{"compound": "SrLaAu2Sb2", "space_group": "No. 164", "method": "hybrid DFT (HSE06)", "remark": "doubtful: it includes the strain energy of another functional's geometry", "formation energy [eV/atom]": -1.01}
{"compound": "TiZr4", "space_group": "No. 87", "method": "HSEsol", "density of states within about 0.2 eV of the Fermi level [states/eV per atom]": 0.979}
{"compound": "Cu2HgSnTeSe3", "space_group": "Cm", "method": "DFT (r2SCAN)", "mean distance from Te to its 4 nearest neighbours [Å]": 2.675, "mean distance from Se to its 4 nearest neighbours [Å]": 2.540}
{"compound": "SiGe4C", "space_group": "No. 119", "system": "at 3 GPa", "method": "DFT (LDA)", "volume [Å³/atom]": 17.1}
{"compound": "Y2Sc2AlN5", "space_group": "No. 160", "system": "-1% uniaxial strain along [1-100]", "method": "DFT (PBEsol)", "energy relative to the unstrained cell [meV/atom]": 1.109, "uniaxial stress, positive in tension [GPa]": -3.032}
{"compound": "Co2PdAl3", "space_group": "No. 123", "method": "MACE-MPA-0 (machine-learned potential)", "shear modulus (Hill average) [GPa]": 79.66, "Young's modulus (Hill average) [GPa]": 208.1, "elastic constant C11 [GPa]": 265.6, "elastic constant C12 [GPa]": 130.2, "elastic constant C13 [GPa]": 148.7, "elastic constant C33 [GPa]": 223.9}
{"compound": "chalcopyrite AgAlS2", "space_group": "I-42d", "method": "TPSSh", "theoretical band gap [eV]": 2.88, "experiment": "band gap 3.13 eV (chalcopyrite)"}
{"compound": "SrHg2In2", "space_group": "I4/mmm", "method": "HSE12s", "volume [Å³/atom]": 27.5}
{"compound": "HgTl2PbBr4", "space_group": "C2/m", "method": "DFT (PBEsol)", "bulk modulus [GPa]": 18}
{"compound": "Co2HfSi2", "space_group": "No. 139", "system": "+1% biaxial strain in the (110) plane", "method": "DFT (PBEsol)", "volume [Å³/atom]": 13.2}
{"compound": "Bi4SSeTe4", "space_group": "No. 8", "method": "r²SCAN+D3(BJ)", "density [g/cm³]": 7.498, "mean distance to the nearest neighbour [Å]": 2.972, "lattice constant a [Å]": 20.40, "lattice constant b [Å]": 4.290, "lattice constant c [Å]": 7.431, "β of the conventional cell [°]": 97.02}
{"compound": "Mg4ZnO5", "space_group": "No. 71", "system": "-2% biaxial strain in the (010) plane", "method": "hybrid DFT (HSE06)", "theoretical smallest direct gap [eV]": 5.654}
{"compound": "BaZrV2O8", "space_group": "No. 164", "method": "PET-OMat-S (machine-learned potential)", "remark": "without LO-TO splitting", "highest zone-center phonon [cm-1]": 944}
{"compound": "Mg2Zn3Te5", "space_group": "No. 139", "method": "DFT (PBEsol)", "formation energy [eV/atom]": -0.40}
{"compound": "PbZn3TeSSe2", "space_group": "No. 8", "method": "DFT (PBEsol)", "hole mass (harmonic mean over directions) [m_e]": 0.646, "shear modulus (Hill average) [GPa]": 17.82, "Young's modulus (Hill average) [GPa]": 47.30, "highest zone-centre vibration of the computed cell [cm⁻¹]": 276.0, "Poisson's ratio (Hill average)": 0.328, "longitudinal speed of sound in a polycrystal [km/s]": 3.410}
{"compound": "HfNi5Al4", "space_group": "No. 123", "method": "MACE-MPA-0 (machine-learned potential)", "formation energy [eV/atom]": -0.60}
{"compound": "BaCaMg2In2", "space_group": "No. 164", "method": "vdW-DF-cx", "theoretical band gap [eV]": 0.00}
{"compound": "Nb7MoC4", "space_group": "No. 156", "method": "PET-MAD-S 1.6 (machine-learned potential)", "volume [Å³/atom]": 13.9}
{"compound": "Sc5In3N8", "space_group": "No. 47", "method": "evGW@r²SCAN", "theoretical smallest direct gap [eV]": 1.960}
{"compound": "YNiCu", "space_group": "No. 187", "method": "MACE-MPA-0 (machine-learned potential)", "remark": "without LO-TO splitting", "highest zone-center phonon [cm-1]": 223}
{"compound": "Pb2CdSn3S6", "space_group": "No. 12", "method": "PET-MAD-S 1.6 (machine-learned potential)", "lowest optical phonon at the zone centre (negative if imaginary) [cm⁻¹]": -47.70}
{"compound": "AuAgZnIn", "space_group": "F-43m", "method": "HSE12", "bulk modulus [GPa]": 96}
{"compound": "Sn2GeSi5", "space_group": "P-42m", "method": "TPSS", "remark": "doubtful: the gap is so narrow that the bands may be inverted", "hole mass (harmonic mean over directions) [m_e]": 0.145}
{"compound": "TaCr2", "space_group": "Fd-3m", "system": "-2% uniaxial strain along [111]", "method": "DFT (r2SCAN)", "volume [Å³/atom]": 13.6, "experiment": "unstrained TaCr2 (P63/mmc): volume 14.11 Å³/atom (diffraction)"}